monoclinic CuInCl4 (space group P2/m), at 8 GPa | B3LYP | computed E_gap: 2.67 eV
rutile tin dioxide (space group P4_2/mnm) | r2SCAN | atomic volume: 12.1 Å^3/atom [experiment: volume = 11.92 Å³/atom (diffraction)]
monoclinic AlB5N6 (space group Cm), +2.4% biaxial strain in the (001) plane, other dimensions held | GFN1-xTB (tight binding) (remark: doubtful) | mh* (harmonic average over directions): 2.151 mₑ
pyrite-type silicon diphosphide | PET-OMAD-S (machine-learned potential) | shear modulus (VRH average): 71.02 GPa | E_VRH: 176.8 GPa | elastic stiffness constant C11: 205.1 GPa | elastic stiffness constant C12: 70.33 GPa | elastic stiffness constant C44: 73.55 GPa | Poisson's ratio (Hill): 0.244
monoclinic ReTaAs3 (space group Cm), +1% biaxial strain in the (100) plane | PBEsol | density of states within about 0.2 eV of the Fermi energy: 0.372 states/eV per atom | E_strain: 3.033 meV/atom | mean in-plane stress σ∥ (positive = tensile): 2.807 GPa
MgCd2ZnO4 (space group Cm), -2.25% uniaxial strain along [100] | MACE-MPA-0 (machine-learned potential) | atomic volume: 14.5 Å^3/atom
paraelectric lithium niobate | r2SCAN | E_form: -2.77 eV atom⁻¹ [experiment: LiNbO3 (rhombohedral, R3c): formation enthalpy = -1342 kJ/mol (powder, 298 K, oxide melt solution calorimetry with thermochemical cycle)]
SrBi (space group Cmcm) | revPBE | density of states within about 0.2 eV of the Fermi energy: 0.742 states/eV per atom | Fermi-surface average of vF: 4.178 10⁵ m/s
orthorhombic NaK3H4 (space group Pmmm) | PBE | computed E_gap: 2.85 eV
rhombohedral In2AlN3 (space group R3) | PBEsol | lattice parameter a: 5.861 Å | unit-cell edge length c: 16.53 Å | theoretical density: 6.051 g/cm3 | avg. NN distance rNN: 1.993 Å
rhombohedral RbTlO2 (space group R-3m) | HSE06@PBE | computed E_gap: 2.05 eV
WTeO6 (space group P4/mmm) | r2SCAN+rVV10 | computed E_gap: 0.00 eV
monoclinic HfZr2GeO8 (space group Cm), on the lattice of HfTi2GeO8 | vdW-DF2 | computed E_gap: 3.36 eV
tetragonal Ba2ZrTiO6 (space group P4/mmm), +4.5% shear strain between [001] and [110] | rigid-ion Morse (force field) | E_strain: 8.831 meV/atom | shear component of the stress tensor: 4.579 GPa
L12 Ni3Ge | LDA | E_form: -0.36 eV atom⁻¹ [experiment: formation enthalpy = -117 kJ/mol]
Rb3K3Au2O2 (space group P-4m2) | SevenNet-l3i5 (machine-learned potential) | lowest ω_opt(Γ) (< 0 if imaginary): 30.20 cm^-1
hexagonal nickel trialuminide (space group P-6m2) | PBEsol | theoretical density: 4.087 g/cm3 | avg. NN distance rNN: 2.538 Å | lattice parameter a: 2.812 Å | unit-cell edge length c: 8.286 Å | average Ni-site bond length (6 nearest neighbors): 2.447 Å [experiment: NiAl3 (Pnma): density = 4 g/cm³]
monoclinic Pb3Ge7C2 (space group Cm) | PET-OMAD-S (machine-learned potential) | lowest ω_opt(Γ) (< 0 if imaginary): 11.62 cm^-1
trigonal MnNi2 (space group P-3m1) | PET-OMat-S (machine-learned potential) | lowest ω_opt(Γ) (< 0 if imaginary): 115.0 cm^-1
orthorhombic PbSi2C3 (space group Imm2), +2.4% uniaxial strain along [010], other dimensions held | PBEsol+D3(BJ) | E_strain: 8.573 meV/atom | tension-positive uniaxial stress: 9.133 GPa
trigonal HfTa2NbN4 (space group P3m1) | rev-vdW-DF2 (remark: doubtful: it includes the strain energy of another functional's geometry) | E_form: -1.01 eV atom⁻¹
rhombohedral MgRuO3 (space group R-3) | LDA (remark: doubtful: it includes the strain energy of another functional's geometry) | E_form: -1.96 eV atom⁻¹
rhombohedral GeZrO4 (space group R-3m) | MACE-MPA-0+D3(BJ) (machine-learned potential) (remark: doubtful: it relaxed to a cell whose proportions differ from the given one's by over 8%) | elastic stiffness constant C44: 172.1 GPa | Poisson's ratio (Hill): 0.351 | longitudinal sound speed in the polycrystalline material: 7.183 km s⁻¹ | isotropic aggregate VS: 3.442 km s⁻¹ | Debye temperature derived from elastic moduli: 530.9 K
A15 Ta3Au (space group Pm-3n) | PBEsol | lattice parameter a: 5.187 Å | theoretical density: 17.61 g/cm3 | avg. NN distance rNN: 2.670 Å [experiment: a = 5.222 Å (Cr3Si type)]